{"compound": "ordered Sn0.25Si0.25Ge0.5", "space_group": "P-4m2", "method": "DFT (PBE)", "density of states within about 0.4 eV of the Fermi level [states/eV per atom]": 0.060, "shear modulus (Hill average) [GPa]": 39.11, "Young's modulus (Hill average) [GPa]": 95.46, "energy of mixing from SiGe and SnGe in the F-43m structure [meV/atom]": 48.47, "Poisson's ratio (Hill average)": 0.220, "longitudinal speed of sound in a polycrystal [km/s]": 4.806}
{"compound": "Bi5SbSe4Te5", "space_group": "P3m1", "method": "PBE+D3(BJ)", "formation energy [eV/atom]": -0.3}
{"compound": "ZrGeTe(100) surface", "space_group": "P4/nmm", "system": "9.6-Å-thick slab", "method": "r2SCAN meta-GGA", "work function [eV]": 4.4}
{"compound": "ordered Si0.5Ge0.5O2(010) surface", "space_group": "Cmmm", "system": "15.5-Å-thick slab", "method": "HSE06@PBE", "ionization energy [eV]": 9.1}
{"compound": "GaAl2P3(100) surface", "space_group": "I-4m2", "system": "7.7-Å-thick slab", "method": "DFT-LDA", "ionization energy [eV]": 5.7}
{"compound": "HfZrTiN3", "space_group": "P3m1", "system": "neutral titanium-on-hafnium antisite, 24-atom supercell", "method": "DFT-LDA", "density of states within about 0.4 eV of the Fermi level [states/eV per atom]": 0.372}
{"compound": "CeO2", "space_group": "I41/amd", "system": "neutral cerium vacancy, 30-atom supercell", "method": "DFT-LDA", "mean outward shift of the defect site's first shell of neighbours [Å]": 0.255, "largest shift of a host atom [Å]": 0.398}
{"compound": "W5Mo", "space_group": "Cmmm", "system": "(010) surface, 8.9 Å film", "method": "optB88-vdW", "work function [eV]": 5.1}
{"compound": "SnO2(10-10) surface", "space_group": "P3121", "system": "7.6-Å-thick slab", "method": "PW91", "electron affinity [eV]": 5.6, "experiment": "SnO2 (P42/mnm): electron affinity = 4.5 eV"}
{"compound": "HfZrTi4N6", "space_group": "Pm", "method": "r2SCAN meta-GGA", "remark": "doubtful: it includes the strain energy of another functional's geometry", "formation energy [eV/atom]": -1.9}
{"compound": "FeAs2", "system": "(100) film, about 10 Å thick", "method": "DFT (PBEsol)", "lattice constant a [Å]": 2.841, "lattice constant b [Å]": 5.906, "mean distance to the nearest neighbour [Å]": 2.283, "height between the outermost atoms [Å]": 9.779}
{"compound": "Ta5NbN6", "space_group": "P-6", "system": "neutral tantalum vacancy (site 3 of 4), 36-atom supercell", "method": "DFT (PBEsol)", "mean outward shift of the defect site's first shell of neighbours [Å]": 0.062, "largest shift of a host atom [Å]": 0.103}
{"compound": "Ga2Al2N3As", "space_group": "P3m1", "system": "neutral aluminum-on-arsenic antisite, 32-atom supercell", "method": "DFT (PBE)", "density of states within about 0.4 eV of the Fermi level [states/eV per atom]": 0.157}
{"compound": "C54 TiSi2(100) surface", "space_group": "Fddd", "system": "3.6-Å-thick slab", "method": "r2SCAN meta-GGA", "work function [eV]": 3.9, "experiment": "TiSi2 (Fddd): work function = 3.95 eV"}
{"compound": "fcc Tc", "method": "rSCAN", "volume [Å³/atom]": 14, "experiment": "Tc (P63/mmc): volume = 14.30 Å³/atom (diffraction)"}
{"compound": "GaAl2P2Sb", "space_group": "P3m1", "system": "neutral gallium vacancy, 24-atom supercell", "method": "PBE+D3(BJ)", "calculated widest gap near the Fermi level [eV]": 0.496, "calculated gap between filled and empty levels [eV]": 0.000}
{"compound": "ordered Hf0.5Zr0.5O2(100) surface", "space_group": "Pmmn", "system": "3.6-Å-thick slab", "method": "DFT (PBEsol)", "surface energy [J/m2]": 1.0}
{"compound": "Ba3Ac", "space_group": "P63/mmc", "system": "Sr substituting for Ba, 1 in 18", "method": "r2SCAN meta-GGA", "density of states within about 0.4 eV of the Fermi level [states/eV per atom]": 1.734}
{"compound": "Sr2TiVO6", "space_group": "P4/mmm", "method": "DFT (PBE)", "volume [Å³/atom]": 12}
{"compound": "ordered Sn0.75Si0.25O2", "space_group": "Cmmm", "system": "neutral oxygen vacancy (next to 1 Si), 24-atom supercell", "method": "DFT (PBE)", "largest shift of a host atom [Å]": 0.644}
{"compound": "HgIn", "space_group": "R-3m", "system": "silicon at the indium position, biaxial ε∥ = +2.4% on (0001), 4% Si", "method": "r2SCAN meta-GGA", "density of states within about 0.4 eV of the Fermi level [states/eV per atom]": 0.393}
{"compound": "MgPb", "space_group": "R-3m", "system": "(11-20) surface, 5.3 Å film", "method": "DFT (PBEsol)", "work function [eV]": 3.8}
{"compound": "HfN(10-10) surface", "space_group": "P63/mmc", "system": "10.8-Å-thick slab", "method": "RPBE", "density of states within about 0.2 eV of the Fermi level [states/eV per atom]": 0.363}
{"compound": "ordered RuGe0.5Si0.5", "space_group": "P21", "system": "rhodium at the ruthenium position (next to 3 Ge, 6 Ru and 4 Si), 1 in every 16 substituted", "method": "DFT (PBEsol)", "remark": "doubtful: it includes the strain energy of another functional's geometry", "substitution energy [eV]": -0.2}
{"compound": "Ba2LaTaO6", "space_group": "C2/m", "system": "(010) surface, 9.1 Å film", "method": "DFT (PBEsol)", "calculated smallest direct gap [eV]": 2.154}
{"compound": "CdI2-type GeI2", "space_group": "P-3m1", "system": "sheet, 2 layers", "method": "DFT (PBE)", "calculated band gap [eV]": 2.1, "experiment": "bulk GeI2 (P-3m1): band gap = 2.59 eV (optical measurement)"}
{"compound": "rhombohedral Bi2Te3", "space_group": "R-3m", "system": "sheet, 2 layers", "method": "PBEsol+D3(BJ)", "electron affinity [eV]": 4.6, "experiment": "Bi2Te3 (R-3m): electron affinity = 5.2 eV"}
{"compound": "2H beta-GaSe", "system": "bromine at the selenium position, +2.4% biaxial strain in the (0001) plane, 1/16 doping", "method": "PBE+D3(BJ)", "remark": "doubtful", "substitution energy [eV]": 0.6}
{"compound": "ordered Ba0.5Sr0.5Pb3", "space_group": "Fm-3m", "method": "r2SCAN meta-GGA", "remark": "doubtful: the cell and its end members may not have kept one structure", "energy of mixing from SrPb3 and BaPb3 in the Pm-3m structure [meV/atom]": 5.028}
{"compound": "BP", "space_group": "P-6m2", "method": "DFT-LDA", "calculated smallest direct gap [eV]": 0.668, "experiment": "BP (F-43m): smallest direct gap = 4.25 eV (film, photo- and electroreflectance)"}
{"compound": "Sr2ZrRuO6", "space_group": "I4/m", "method": "DFT (PBEsol)", "density of states within about 0.4 eV of the Fermi level [states/eV per atom]": 0.294, "spin polarisation near the Fermi level [%]": -65.63, "largest spin moment on one atom [μB]": 1.388}
{"compound": "HfGeSi4N8", "space_group": "I-4", "method": "MACE-MPA-0 (machine-learned potential)", "formation energy [eV/atom]": -0.9}